Computed values

CsCl-type LiHg by DFT-PBEsol → density of states within about 0.2 eV of the Fermi level 0.291 states/eV per atom, mean Fermi velocity 12.22 10⁵ m/s, shear modulus (Hill average) 21.75 GPa, Young's modulus (Hill average) 55.51 GPa, elastic constant C11 56.78 GPa, elastic constant C12 33.65 GPa
InGaScAlSe6 (Cm) by SevenNet-0 (machine-learned potential) (remark: without LO-TO splitting) → top optical phonon 272 cm⁻¹
Cs2CuNbSe4 (Fddd), at 1.5 GPa by PET-OMAD-S (machine-learned potential) → volume 30.0 Å³ per atom [experimental value: Cs2CuNbSe4 (Fddd) at ambient pressure: volume 33.39 Å³/atom (293 K, diffraction)]
NaCl-type silver iodide, +0.8% equibiaxial strain in (001) by PET-OMAD-S+D3(BJ) (machine-learned potential) → energy relative to the unstrained cell 0.997 meV/atom, mean in-plane stress, positive in tension 0.769 GPa
WReSe<sub>2</sub>Te<sub>2</sub> (P-6m2, No. 187) by rev-vdW-DF2 → density 9.678 g/cm³, mean distance to the nearest neighbour 2.639 Å, lattice constant a 3.358 Å, lattice constant c 13.76 Å, mean distance from the Re site to its 6 nearest neighbours 2.719 Å
CuGaZn (Pmmm, No. 47) by DFT (LDA) → volume 15.2 Å³ per atom
ScInAlGaN<sub>4</sub> (Imma, No. 74), +1.6% equibiaxial strain in (010) by DFT-PBEsol → longest distance from In to its first shell of neighbours 2.297 Å, strain normal to the (010) plane -0.808 %
zinc-blende SiGe (F-43m, No. 216) by DFT-PBE → energy relative to the I-4m2 structure -282.3 meV/atom
ZrN (zirconium nitride) (Fm-3m, No. 225), in the NbN lattice by TPSS (remark: doubtful: the pseudopotential, basis or grid may have caused an error) → density of states within about 0.2 eV of the Fermi level 0.300 states/eV per atom, mean Fermi velocity 11.01 10⁵ m/s
Al<sub>4</sub>P<sub>3</sub>N (P-43m, No. 215) by PBE+D3 → lowest optical phonon at the zone centre (negative if imaginary) 152.5 cm⁻¹
Fe (iron) (Fm-3m, No. 225) by DFT-PBE (remark: doubtful) → density of states within about 0.2 eV of the Fermi level 1.728 states/eV per atom, mean Fermi velocity 3.556 10⁵ m/s, shear modulus (Hill average) 174.1 GPa, Young's modulus (Hill average) 434.3 GPa, elastic constant C11 428.4 GPa, elastic constant C12 215.4 GPa [experimental value: Fe (Im-3m): shear modulus 81.6 GPa (293 K), Young's modulus 207 GPa (ingot iron)]
Sn<sub>3</sub>Si<sub>5</sub> (R3m, No. 160), in the Ge<sub>3</sub>Si<sub>5</sub> lattice by DFT-PBE → density of states within about 0.2 eV of the Fermi level 0.091 states/eV per atom